When KTe (space group No. 55) (-0.8% (001) biaxial strain) is calculated with PBEsol, the volume is 33.7 Å³/atom. Experimentally, unstrained KTe (P63/mmc) has a volume of 42.70 Å³/atom (diffraction).